When AlIr6Zr (P4/mmm, no. 123) is calculated with MGGAC, the computed band gap E_g is 0.0 eV.
When Mn3FePd4 (P2/m) (+1% biaxial strain in the (001) plane) is calculated with r²SCAN, the density of states within about 0.2 eV of the Fermi energy is 0.506 states/eV per atom, the spin polarisation near the Fermi level is -54.05 % and the maximum spin magnetic moment on a single atom is 4.075 μ_B.
We ran HSE06+D3(BJ) on SbPOCl8 (Pnma, no. 62) and found that its computed E_g (direct) is 3.388 eV.
When BiCu2LaO2Se2 (Cmm2, no. 35) is calculated with r²SCAN, the ρ_calc is 7.771 g cm⁻³, the mean nearest-neighbour (NN) spacing is 2.405 Å, the a-axis lattice constant is 5.639 Å, the b is 16.92 Å, the length of lattice vector c is 8.936 Å and the ⟨d⟩ from the Se site to its 4 NNs is 2.501 Å.
We ran HSE on RbLiHgTe2 (I-4m2) and found that its computed E_g (direct) is 1.411 eV and its m_h* (harmonic average over directions) is 0.331 m0.
When In6CoLa (P4/mmm, no. 123) is calculated with r2SCAN+SOC, the computed band gap E_g is 0.0 eV.
We ran GGA-PBEsol on Ni3Ti (Pmmn, no. 59) and found that its θ_D from the mean sound velocity is 485.8 K.
We ran MACE-MPA-0 (machine-learned potential) on GaCoCr4S8 (F-43m, no. 216) and found that its min. optical phonon freq. at Γ (imag. as negative) is 107.3 cm⁻¹.
We ran MS-PBEl on Sn2Si2CGe3 (Cmm2, no. 35) (+3% [001]/[010] shear strain) and found that its density of states within about 0.2 eV of the Fermi energy is 0.136 states/eV per atom.
We ran GGA-PBEsol on half-Heusler PbNiTi and found that its min. optical phonon freq. at Γ (imag. as negative) is 193.9 cm⁻¹ and its birefringence Δn (n_e − n_o) is 0.000.
We ran HSE12 on Au3PS4 (I-42m, no. 121) and found that its computed band gap E_g is 1.1 eV.
We ran GGA-PBEsol on IrMoTaTi (F-43m, no. 216) and found that its V/N is 15 Å³ per atom.
When Ge (C2/m, no. 12) is calculated with CHGNet 0.3.0 (machine-learned potential), the V/N is 25 Å³ per atom. Experiment gives Ge (Fd-3m) a volume of 22.64 Å³/atom (298 K, diffraction).
We ran LDA on SnCd3Pb2S6 (P3m1, no. 156) and found that its heat of formation is -0.6 eV per atom.
When ordered Ba0.25Ca0.75S (Cmmm, no. 65) (Imma site ordering) is calculated with r²SCAN, the V/N is 26 Å³ per atom.
We ran SCAN+rVV10 on Al2CuAgAu4 (R-3m, no. 166) (+6.75% [11-20]/[1-100] shear strain) and found that its density of states within about 0.2 eV of the Fermi energy is 0.250 states/eV per atom.
When ordered GaSe0.75S0.25 (Cm, no. 8) (ordered Cm structure with 44% unlike-atom pairs) is calculated with rVV10, the heat of formation is -0.6 eV per atom.
When rock-salt ScP is calculated with r²SCAN, the density of states within about 0.2 eV of the Fermi energy is 0.104 states/eV per atom.
When ScGa2AlN4 (I-4) is calculated with r2SCAN-L, the m_h* (harmonic average over directions) is 2.830 m0.
We ran HSE on WC-type TaC (P-6m2) and found that its θ_D from the mean sound velocity is 482.5 K. As measured, TaC (Fm-3m) has a Debye temperature of 616 K (calorimetric, per gram-atom basis, average or preferred value, low-temperature heat capacity).
We ran SevenNet-l3i5 (machine-learned potential) on ordered Na0.8Li0.2I (R-3m, no. 166) ((11-20) biaxial strain, ε = -2%) and found that its V/N is 32 Å³ per atom.
When BaMnWO6 (P312) is calculated with GGA-PBEsol (remark: without LO-TO splitting), the maximum zone-center phonon frequency (no LO-TO splitting) is 781 cm⁻¹.
We ran SCAN on ScB3N4 (Amm2) (Imm2 order) (remark: doubtful: a label or description may not fit the structure that was computed) and found that its relative energy E_rel (reference: P-43m ordering) is -235.6 meV atom⁻¹.
We ran HSE12 on PdFeSb (P4/nmm, no. 129) (moments aligned in the same direction) and found that its net magnetic moment μ is 1.1 Bohr magnetons per atom.